| compound | symmetry | system | method | remark | result | measured |
|---|---|---|---|---|---|---|
| FeOF | P4$_2$/m, tetragonal | - | PBE+U | - | highest spin moment of any atom 4.280 Bohr magnetons | FeOF (P42/mnm): ordered moment = 4.8 μB (for Fe, 4.2 K) |
| cubic VFeSb | - | cell parameters taken from NbFeSb | DFT (PBE) | - | highest spin moment of any atom 0.000 Bohr magnetons | - |
| Sr$_2$GaMnO$_5$F | Pmmm, orthorhombic | - | PW91+U | not the ground state | highest spin moment of any atom 3.005 Bohr magnetons | - |
| V$_2$O$_3$ | Pnma, orthorhombic | - | DFT (PBE) | doubtful | highest spin moment of any atom 1.665 Bohr magnetons | V2O3 (phase not stated): ordered moment = 1.2 μB (for V, antiferromagnetic insulating phase) |
| SrEu$_2$In$_4$Sn | Cmcm, orthorhombic | - | PBE+U | - | highest spin moment of any atom 6.760 Bohr magnetons | - |
| FeZnSSe | Cm, monoclinic | - | DFT (PBE) | - | highest spin moment of any atom 3.016 Bohr magnetons | - |
| GdPbBi | I4$_1$/amd, tetragonal | - | PBE+U | - | highest spin moment of any atom 6.960 Bohr magnetons | - |
| K$_2$FeAlF$_7$ | Imma, orthorhombic | - | PBE+U | - | highest spin moment of any atom 3.790 Bohr magnetons | - |
| SrLaVO$_4$ | Aem2, orthorhombic | - | r2SCAN meta-GGA | - | highest spin moment of any atom 1.800 Bohr magnetons | - |
| MnSbS$_3$ | R-3, rhombohedral | -2.4% (0001) biaxial strain | optB88-vdW+U | - | highest spin moment of any atom 3.568 Bohr magnetons | - |
| MgMn$_5$S$_3$Se$_3$ | P3m1, trigonal | - | DFT (PBE) | - | highest spin moment of any atom 4.401 Bohr magnetons | - |
| LaNi$_{12}$Zn | Fm-3c, cubic | - | DFT (PBE) | - | highest spin moment of any atom 0.400 Bohr magnetons | - |
| cubic elpasolite Rb$_2$KCrF$_6$ | - | - | r2SCAN meta-GGA | - | highest spin moment of any atom 2.870 Bohr magnetons | - |
| Sr$_2$MnTeO$_6$ | I4/m, tetragonal | - | DFT (PBE) | - | highest spin moment of any atom 4.823 Bohr magnetons | - |
| Mg$_2$Ta$_2$VO$_8$ | C2/c, monoclinic | - | r2SCAN meta-GGA | - | highest spin moment of any atom 2.570 Bohr magnetons | - |
| L12 Ni$_3$Pd | - | - | WC | - | highest spin moment of any atom 0.710 Bohr magnetons; VRH Poisson's ratio 0.318; polycrystalline P-wave velocity 5.931 km s⁻¹; isotropic aggregate V$_S$ 3.063 km s⁻¹; Debye characteristic temperature from elastic data 451.5 K | - |
| BaSrMnWO6 | F-43m | at 12 GPa | PBEsol+U | - | highest spin moment of any atom 4.157 Bohr magnetons | - |
| LiVF$_3$ | R-3, rhombohedral | -1.5% (0001) biaxial strain | DFT (PBEsol) | - | highest spin moment of any atom 1.805 Bohr magnetons; ΔE vs. the undeformed cell 1.279 meV atom⁻¹; avg. in-plane stress (+ = tension) -1.326 GPa | - |
| LaLuFe$_2$O$_6$ | R32, rhombohedral | - | HSE03 | - | highest spin moment of any atom 3.963 Bohr magnetons | - |
| Bi$_2$MnAlO$_6$ | P4/mmm, tetragonal | under 8 GPa pressure | HSE06 hybrid DFT | - | highest spin moment of any atom 3.233 Bohr magnetons | - |
| Li$_2$CoCl$_4$ | Cmmm, orthorhombic | +1.6% [100] uniaxial strain, lateral dimensions fixed | PBE0 | - | highest spin moment of any atom 2.659 Bohr magnetons | unstrained Li2CoCl4 (low temperature orthorhombic, Cmmm): ordered moment = 2.19 μB (for Co, 3.5 K, neutron powder diffraction) |
| ReW$_3$Se$_4$Te$_4$ | P3m1, trigonal | - | r2SCAN+rVV10 | doubtful: the result may have an error that comes from the set-up or the analysis | highest spin moment of any atom 0.755 Bohr magnetons | - |
| ScBi$_2$FeO$_6$ | R3, rhombohedral | - | LAK | - | highest spin moment of any atom 4.131 Bohr magnetons | - |
| LiMnAs$_2$O$_7$ | C2, monoclinic | - | r2SCAN meta-GGA | - | highest spin moment of any atom 3.730 Bohr magnetons | - |
| CdCoO$_2$ | P-4m2, tetragonal | uniaxial [110] strain of +1% | LAK | - | highest spin moment of any atom 2.579 Bohr magnetons | - |
| VTaO4 | Cmc21 | at 5 GPa | r2SCAN+rVV10 | - | highest spin moment of any atom 1.889 Bohr magnetons | - |
| Bi$_2$FeAlO$_6$ | P4/mmm, tetragonal | under 1.5 GPa pressure | DFT (PBEsol) | doubtful | highest spin moment of any atom 1.893 Bohr magnetons | - |
| cubic perovskite LaFeO$_3$ | - | under 7.5 GPa pressure | PW91 | doubtful | highest spin moment of any atom 2.339 Bohr magnetons | LaFeO3 (Pnma): ordered moment = 4.4 μB (for Fe, at 110 K, by neutron diffraction, on a polycrystal) |
| Na$_3$Co$_4$Ge$_4$ | I-43m, cubic | - | DFT (PBE) | - | highest spin moment of any atom 0.000 Bohr magnetons | - |
| BaMnSb2 | I4/mmm | +1% biaxial strain in the (001) plane | HSE06 hybrid DFT | - | highest spin moment of any atom 4.331 Bohr magnetons | BaMnSb2 (I4/mmm): ordered moment = 3.95 μB (for Mn, at 4 K, by neutron diffraction, on a single crystal) |
| Co$_2$BiAsO$_6$ | Cmcm, orthorhombic | - | r2SCAN meta-GGA | - | highest spin moment of any atom 2.670 Bohr magnetons | - |
| MnFeGa$_4$O$_8$ | F-43m, cubic | -3.6% [110] uniaxial strain, lateral dimensions fixed | DFT (PBEsol) | not the ground state | highest spin moment of any atom 4.341 Bohr magnetons; ΔE vs. the undeformed cell 13.41 meV atom⁻¹; stress along the uniaxial loading direction (positive for tension) -11.06 GPa | - |